Calculated properties

| formula | space group | theory | computed band-gap energy [eV] | lab value |
|---|---|---|---|---|
| orthorhombic CuIn$_{2}$O$_{4}$ | Imma, #74 | r2SCAN+U | 1.25 | - |
| monoclinic CaIn$_{2}$TiO$_{6}$ | Pc, #7 | DFT (r2SCAN) | 2.08 | - |
| orthorhombic PO | Cmce, #64 | hybrid DFT (HSE06) | 1.55 | - |
| triclinic Sc$_{2}$ZrSiP$_{2}$S$_{12}$ | P$\bar{1}$, #2 | r2SCAN+rVV10 | 1.65 | - |
| rhombohedral ScBi$_{3}$As$_{4}$ | R$\bar{3}$m, #166 | r2SCAN+rVV10 | 0.00 | - |
| tetragonal Hg$_{2}$GeTe$_{4}$ | I$\bar{4}$, #82 | r2SCAN+rVV10 | 0.43 | band gap 0.4 eV (polycrystal, Goldsmid-Sharp estimate from the measured Seebeck maximum) |
| aragonite (CaCO$_{3}$) | - | DD-r2SCANH | 8.56 | - |
| rhombohedral BaCe$_{2}$O$_{2}$N$_{2}$ | R$\bar{3}$m, #166 | hybrid DFT (HSE06) | 1.99 | - |
| monoclinic Ba$_{2}$Ag(PO$_{4}$)$_{2}$ | C2/m, #12 | hybrid DFT (HSE06) | 2.21 | - |
| rhombohedral Hf$_{3}$B | R$\bar{3}$m, #166 | DFT (r2SCAN) | 0.00 | - |
| rhombohedral Lu$_{2}$ScCr$_{6}$N$_{9}$ | R$\bar{3}$, #148 | hybrid DFT (HSE06) | 2.19 | - |
| rhombohedral NaIO$_{3}$ | R3c, #161 | DFT (r2SCAN) | 3.19 | - |
| La3SbO3 | C2/m | r2SCANh | 1.44 | - |
| monoclinic GaNbO$_{2}$ | P2$_{1}$, #4 | DFT (r2SCAN) | 0.00 | - |
| Ta4Si3 | Pnma | DFT (r2SCAN) | 0.00 | - |
| tetragonal BaO | P4$_{2}$/mnm, #136 | DD-r2SCANH with spin-orbit coupling | 4.07 | BaO (phase not stated): band gap 3.98 eV (2 K, direct, at X) |